Calculations on a 2D sheet of CdZnF₄ (uniaxially strained by +3.6% along a shortest lattice vector, transverse dimensions unchanged) with PET-OMat-S (machine-learned potential) yield an energy relative to the unstrained cell of 5.313 meV/atom and a uniaxial stress, positive in tension of 1.414 N/m.

With GGA-PBEsol, we obtain for In₃Ag₅O₄ in No. 12 a formation energy of -0.2 eV per atom.

With PET-OMat-S (machine-learned potential), we obtain for Pb₂HfSnO₆ in No. 25 (+2% isotropic strain within the (010) plane) a volume of 15 Å³ per atom.

Calculations on LuCuS₂ in No. 156 with GGA-PBEsol yield a lowest optical phonon at the zone centre (negative if imaginary) of 87.17 cm⁻¹.

With GGA-PBE, we obtain for tetragonal SrSnO3 in I4/mcm a volume of 14 Å³ per atom. Measurements on SrSnO3 (Pnma) find a volume of 13.13 Å³/atom (diffraction).

Calculations on CdZnSe₂ in No. 115 with GGA-PBE yield a formation energy of -0.7 eV per atom.

With PET-OMat-S (machine-learned potential), we obtain for wurtzite GaAs a volume of 24 Å³ per atom. Experiment gives GaAs (F-43m) a volume of 22.59 Å³/atom (diffraction).

With DFT-LDA, we obtain for Mg₃Sn in No. 221 a bulk modulus of 52 GPa.

Calculations on ZrTa₄C₅ in No. 166 (at 5 gigapascals) with GGA-PBE yield a lattice constant a of 3.178 Å, a lattice constant c of 38.97 Å, a density of 12.79 g/cm³, a mean distance to the nearest neighbour of 2.237 Å, a shortest distance from Ta to its first shell of neighbours of 2.227 Å and a longest distance from Ta to its first shell of neighbours of 2.242 Å.

With rev-vdW-DF2, we obtain for TaMoSe₃Te in No. 156 (-1.5% [11̄00] uniaxial strain) a lattice constant a of 3.397 Å, a lattice constant c of 13.26 Å, a density of 7.961 g/cm³, a mean distance to the nearest neighbour of 2.597 Å, a shortest distance from Se to its first shell of neighbours of 2.554 Å and a longest distance from Se to its first shell of neighbours of 2.583 Å.

With LAK, we obtain for YHfCu2Si4 in P4mm a density of states within about 0.2 eV of the Fermi level of 0.390 states/eV per atom.

Calculations on Hf₃NbFe₈ in No. 156 with GGA-PBE yield a volume of 14 Å³ per atom.

Calculations on goethite (HFeO₂) in No. 62 (+0.5% [100] uniaxial strain) with GGA-PBE yield a mean electron effective mass of 2.50 electron masses.

Calculations on RbAgCuBr₄ in No. 119 with PET-OMat-S (machine-learned potential) yield a shear modulus (Hill average) of 8.15 GPa, a Young's modulus (Hill average) of 20.86 GPa, an elastic constant C11 of 55.03 GPa, an elastic constant C12 of 33.97 GPa, an elastic constant C13 of 3.69 GPa and an elastic constant C33 of 9.94 GPa.

With vdW-DF-C09, we obtain for Fe in I4/mmm (-1% biaxial strain in the (001) plane) a net magnetic moment of 0.0 μB per atom. Experimentally, Fe (bct, I4/mmm) has a saturation moment per atom of 2.2 μB (40 K, 0.8 nm film on MgO(001), Au capped, polarised neutron reflection).

Calculations on MoSSe in No. 156 with rVV10 yield a volume of 20 Å³ per atom.